EuPd2Al3 (P6/mmm): theory against experiment

Lattice constant a: calculated: PBE+U 9.566 Å | lab: 9.46 Å (diffraction)
Volume: calculated: r²SCAN 18.28 Å³/atom; PBE+U 18.86 Å³/atom | lab: 18.41 Å³/atom (diffraction)
Lattice constant c: calculated: PBE+U 4.283 Å | lab: 4.275 Å (diffraction)